| Formula | Symmetry | Case | Functional | Result | experiment |
|---|---|---|---|---|---|
| Ti2VO6 | P42/mnm | - | DFT-PBE | atomic volume 10.4 Å³ per atom | - |
| Li4VBr6F | I-4m2 | - | r²SCAN+rVV10 | computed direct gap E_g^dir 0.80 eV | - |
| KHBPO5 | P1 | - | DFT-r2SCAN | net magnetic moment μ 0.00 μB per atom | - |
| La3Au4Si4 | Immm | - | DFT-r2SCAN | computed bandgap energy 0.00 eV | - |
| MnCrTe2Cl | Pnma | - | r²SCAN+rVV10 | atomic volume 24.5 Å³ per atom | - |
| UFeAl | P-62m | - | DFT-r2SCAN | highest magnetic moment on any atom 2.13 μ_B; μ_0M_s 0.15 T; Fermi-level spin polarization magnitude 42 % | - |
| PaPt3 | P63/mmc | - | DFT-r2SCAN | heat of formation -1.09 eV/atom | - |
| Re5Os2B4 | R3m | - | DFT-r2SCAN | net magnetic moment μ 0.00 μB per atom | - |
| TiIrGe | P-62m | non-spin-polarized | DFT-r2SCAN | heat of formation -0.77 eV/atom | - |
| Rb3WO3F3 | R3 | - | r²SCAN+rVV10 | G 12 GPa; elastic modulus 33 GPa | - |
| FeInI4Br | P1 | - | r²SCAN+U | heat of formation -0.56 eV/atom | - |
| RbCo2F7 | P2/c | - | r²SCAN+U | highest magnetic moment on any atom 3.09 μ_B; μ_0M_s 0.00 T; energetic preference for ferromagnetism over the lowest-lying alternative ordering -105 meV per magnetic atom | - |
| Cs3Rb2Br2Cl3 | I4/mmm | - | r²SCAN+rVV10 | volumetric mass density 4.07 g cm⁻³; signed distance to the hull of all other phases (positive above) 14 meV/atom; cohesion energy 3.28 eV/atom | - |
| antifluorite Li2Te | Fm-3m | - | HSE06's gap, shifted by Allen-Heine-Cardona theory (PBEsol) and a learned potential's expansion (of a structure that only it relaxed) | computed forbidden energy gap at a temperature of 300 K 3.02 eV | - |
| Na2TiO3 | Cmc21 | (100) slab | DFT-r2SCAN | surface energy per unit area 0.44 J/m² | - |
| PbBrF | P4/nmm | - | DFT-PBE | volumetric mass density 6.90 g cm⁻³; signed distance to the hull of all other phases (positive above) -6 meV/atom; cohesion energy 3.49 eV/atom | - |
| Tm6MnBi2 | P-62m | - | DFT-r2SCAN | G 34 GPa; elastic modulus 86 GPa | - |
| Cs2BeTi3O8 | P-4m2 | - | DFT-r2SCAN | volumetric mass density 3.33 g cm⁻³; signed distance to the hull of all other phases (positive above) 43 meV/atom; cohesion energy 5.97 eV/atom | - |
| NiMn(CN)3 | C2/m | - | DFT-r2SCAN | atomic volume 13.9 Å³ per atom | - |
| LiB4F13 | P1 | - | DFT-r2SCAN | volumetric mass density 1.94 g cm⁻³; signed distance to the hull of all other phases (positive above) 12 meV/atom; cohesion energy 5.14 eV/atom | - |
| Ni3Pt | R-3m | - | DFT-r2SCAN | net magnetic moment μ 0.70 μB per atom | Ni0.75Pt0.25 (alloy): saturation moment per atom = 0.44 μB |
| normal spinel Mg2TiO4 | Fd-3m | gap: G0W0 | the Bethe-Salpeter equation (on r²SCAN's bands) | S_1 exciton binding energy (BSE) 1.934 eV; first bright exciton energy above S_1 128 meV; splitting between the lowest singlet and the first non-dark singlet 128 meV; total oscillator strength of the first bright excitonic transition 1.31 per nm³; f_osc (first bright exciton, optimal polarization) 1.3 per nm³; singlet–triplet exchange splitting of the lowest exciton 255.6 meV | - |
| RbOH·3H2O | Amm2 | - | r²SCAN+rVV10 | atomic volume 9.7 Å³ per atom | - |
| Fe2SiO4F | C2/m | - | r²SCAN+U | volumetric mass density 3.69 g cm⁻³; signed distance to the hull of all other phases (positive above) 47 meV/atom | - |
| K3NaBe2F8 | P-3m1 | - | DFT-r2SCAN | volumetric mass density 2.68 g cm⁻³; signed distance to the hull of all other phases (positive above) -3 meV/atom; cohesion energy 4.61 eV/atom | - |
| YbIBr | I4/m | - | r²SCAN+rVV10 | atomic volume 39.2 Å³ per atom | - |
| KBaFe2O6 | P4/mmm | - | DFT-r2SCAN | volumetric mass density 5.51 g cm⁻³; cohesion energy 4.67 eV/atom; density of states at the Fermi level 0.299 per eV per atom | - |
| NaAg3Fe2O6 | C2/m | - | r²SCAN+U | net magnetic moment μ 0.67 μB per atom | - |
| Ca2Ge | Fm-3m | - | DFT-PBE | atomic volume 31.2 Å³ per atom | Ca2Ge (P63mc): volume = 31.39 Å³/atom (diffraction) |
| Sc2MnGa6 | Fm-3m | - | DFT-r2SCAN | computed bandgap energy 0.00 eV | - |
| Sr2EuSnS4 | P4/mmm | - | DFT-r2SCAN | net magnetic moment μ 0.00 μB per atom | - |
| CaGaSn | P63/mmc | - | DFT-r2SCAN | atomic volume 25.6 Å³ per atom | - |